* Bi$_{3}$TeBr$_{7}$ (R3m): HSE06+D3 volume 34.0 A^3/atom
* LiBrO$_{3}$·H$_{2}$O (P1): vdW-DF3-opt2 volume 11.5 A^3/atom
* Sr2BeWN4 (I-4): DFT-r2SCAN volume 14.3 A^3/atom
* TiWO$_{10}$P$_{2}$ (Pc): r2SCAN+rVV10 volume 13.3 A^3/atom
* LaPd2Si2 (I4/mmm): DFT-r2SCAN volume 18.3 A^3/atom
* Na$_{3}$PO$_{4}$ (trisodium phosphate) (Pnma): r2SCAN+rVV10 volume 13.5 A^3/atom
* Nb$_{3}$ZnNaO$_{9}$ (Cc): PBE0 volume 12.2 A^3/atom
* Hg$_{2}$CNCl (P4/nmm): r2SCAN+rVV10 volume 27.3 A^3/atom
* Hg$_{2}$AgAsCl$_{2}$ (I$\bar{4}$2d): r2SCAN+D4 volume 28.5 A^3/atom
* Ti$_{5}$C$_{3}$N$_{2}$ (R$\bar{3}$m): DFT-r2SCAN volume 9.9 A^3/atom
* TlSe-type thallium monosulfide: DFT-r2SCAN volume 26.8 A^3/atom [expt.: volume 25.76 Å³/atom (diffraction)]
* PtSrGe (Pnma): DFT-r2SCAN volume 21.6 A^3/atom
* Rb2LiAlH6 (Fm-3m): r2SCAN+rVV10 volume 12.9 A^3/atom
* NbS$_{2}$ICl (P$\bar{1}$): rev-vdW-DF2 volume 25.0 A^3/atom
* MgBa$_{2}$F$_{6}$ (Cmce): DFT-r2SCAN volume 14.8 A^3/atom
* BiBeH$_{2}$BO$_{5}$ (P1): DFT-r2SCAN volume 9.5 A^3/atom